Task: estimate the Eliashberg theory (on r2SCAN's linear response, with PBEsol's spin-orbit correction) result for AgIr2 in P-3m1.
Answer: Sommerfeld coefficient γ in r2SCAN, with any correction for spin-orbit coupling 7.73 mJ/(mol K²), superconducting temperature by anisotropic Eliashberg theory in r2SCAN, with any correction for spin-orbit coupling 0.2 K, electron-phonon coupling λ 0.36, superconducting temperature by isotropic Eliashberg theory 0.0 K, product of λ and the phonons' mean square energy in r2SCAN, with any correction for spin-orbit coupling 99 meV² and logarithmic mean energy of the phonons that couple in r2SCAN, with any correction for spin-orbit coupling 15.5 meV

Task: estimate the a fit to the RPA's screening (on r2SCAN's bands) result for BaTe3 in P-421m.
Answer: inverse range of the screening 1.17 Å⁻¹

Experimentally, Y2SrO4 (Pnma) has a thermal conductivity of 7.6 W/(m K) (polycrystal, 300 K, 98.8% dense, laser flash).
Q: What does Boltzmann equation in r2SCAN give for CaFe2O4-type Y2SrO4?
A: The share of the lattice thermal conductivity that is tunnelling between modes at 300 K by the Boltzmann equation in r2SCAN is 10.63 %, the ratio of the best direction's lattice thermal conductivity to the worst's at 300 K by the Boltzmann equation in r2SCAN is 2.45, the lattice thermal conductivity in r2SCAN at 300 K in the worst direction is 2.93 W/(m K), the mean width of the phonons, as a share of their frequency, at 300 K by the Boltzmann equation in r2SCAN is 2.39 % and the mean lattice thermal conductivity at 300 K by the Boltzmann equation in r2SCAN is 4.41 W/(m K).

Experimentally, ZnKF3 (Pm-3m) has a highest zone-centre phonon of 408.1 cm⁻¹ (single crystal, infrared reflectivity at room temperature).
Q: What does r²SCAN give for perovskite ZnKF3 in Pm-3m?
A: The strength of the strongest infrared line is 486 km/mol per formula unit, the strength per volume of all the infrared lines is 15.53 km/mol per Å³, the share of the strongest infrared line in the strength of all is 47 % and the highest vibration at Γ, without the longitudinal shift is 425 cm⁻¹.

Task: estimate the r²SCAN result for the (231) facet of Ni4Si in I4/m (no spin).
Answer: surface energy 2.23 J/m²

Task: estimate the time-dependent r2SCAN result for CaS in F-43m.
Answer: main peak of electron energy loss by TDDFT 13.2 eV

Q: What does r²SCAN give for the (10-11) facet of Sn3SiO8 in P3221?
A: The surface energy is 0.58 J/m².

Q: What does r²SCAN give for Al3Pd2Sm in P6/mmm?
A: The London penetration depth without defects in r2SCAN, with any correction for spin-orbit coupling is 43 nm, the coherence length without defects in r2SCAN, with any correction for spin-orbit coupling is 1629 nm, the product of λ and the phonons' mean square energy is 169.3 meV² and the logarithmic mean energy of the phonons that couple in r2SCAN, with any correction for spin-orbit coupling is 16.0 meV.

Q: What does HSE06 with spin-orbit coupling where it matters, averaged at 300 K, over all directions give for chalcopyrite CdSiAs2?
A: The mean hole mass in HSE06 is 0.29 mₑ.

Q: What does anisotropic Eliashberg theory in r2SCAN give for CdAgK in Imm2?
A: The superconducting temperature by anisotropic Eliashberg theory in r2SCAN is 0.0 K.

Q: What does r²SCAN give for Be2ZnTe3 in Cc?
A: The volume is 24.5 Å³ per atom.

Q: What does r2SCAN+rVV10 give for Mg5BaAs4 in P-3m1?
A: The lattice thermal conductivity along a at 300 K by the Boltzmann equation in r2SCAN is 1.73 W/(m K), the lattice thermal conductivity along b at 300 K by the Boltzmann equation in r2SCAN is 1.73 W/(m K), the lattice thermal conductivity along c at 300 K by the Boltzmann equation in r2SCAN is 1.67 W/(m K), the free path beyond which half of the heat is carried at 300 K by the Boltzmann equation in r2SCAN is 8.0 nm, the mean lattice thermal conductivity with one isotope of each element at 300 K by the Boltzmann equation in r2SCAN is 1.73 W/(m K) and the share of the heat-carrying phonons' scattering that is by four-phonon collisions at 300 K by the Boltzmann equation in r2SCAN is 14.6 %.